Computed values

1. intermetallic W6PtCu [P4/mmm]: r²SCAN average volume per atom 15.3 Å3/atom
2. LiHgPS4 [I-4]: BEEF-vdW CBM effective mass 0.51 m_0
3. Sr2BiTaO6 [C2/m]: LDA (remark: doubtful: it includes the strain energy of another functional's geometry) E_f -2.87 eV per atom
4. Mn3Al2Si (manganese aluminum silicide) [Cmmm]: PBEsol DOS within ~0.2 eV of EF 0.575 states/eV per atom, degree of spin polarisation around EF -41.01 %, highest spin moment of any atom 2.064 μB, magnetocrystalline anisotropy per atom (positive favours an easy axis over an easy plane) -0.098 meV per atom, E_MCA/V (easy axis positive) -1.294 MJ/m³, M_orb for the most magnetic atomic species 0.021 μB
5. Y2ZnIn [Amm2]: HSE06 (remark: doubtful: it includes the strain energy of another functional's geometry) E_f -0.47 eV per atom
6. intermetallic PtCo4Pd [P3m1]: LDA DOS within ~0.2 eV of EF 0.830 states/eV per atom, degree of spin polarisation around EF -56.13 %, highest spin moment of any atom 1.838 μB
7. SiS2 [C2]: PBEsol mean bond length between the S site and its 2 nearest neighbours 2.141 Å
8. Nb2MnSe4 [C2/m], no spin: AM05 (remark: doubtful: it includes the strain energy of another functional's geometry) ΔE vs. FM start 598.3 meV per Mn atom
9. InGa5P2As4 [Pm], biaxial ε∥ = +1.2%, (001) plane: GFN1-xTB (tight binding) elastic strain energy 2.485 meV per atom, average in-plane stress (tensile positive) 1.403 GPa
10. Ba3SSe2 [P-3m1], biaxial ε∥ = +1%, (11-20) plane: HSE06 perpendicular strain ε⊥ along the (11-20) normal -0.712 %
11. intermetallic Ru4FeAl3 [P4/mmm], uniaxial strain ε = -0.75% along [001]: r²SCAN net magnetic moment μ 0.00 μ_B/atom
12. Hf2Zr2N3 (hafnium zirconium nitride) [R3m]: PBEsol calculated band gap 0.00 eV
13. TiNb3P4 (titanium niobium phosphide) [Pmm2]: PET-OMat-S (machine-learned potential) frequency of the lowest Γ-point optical mode (negative values denote imaginary frequencies) 82.24 1/cm
14. NaCu2InTiSe4 [P-42m]: TPSS (remark: doubtful) hole effective mass (harmonic mean over directions) 0.822 m_0
15. Mn3Si [P63/mmc], on the lattice of Mn3Ge: PBEsol calculated band gap 0.00 eV [expt.: unstrained Mn3Si (Fm-3m): band gap = 0 eV (a metal, no gap)]
16. CuTePSe [R3m]: LDA (remark: doubtful: the gap is so narrow that the bands may be crossed or inverted) calculated band gap 0.10 eV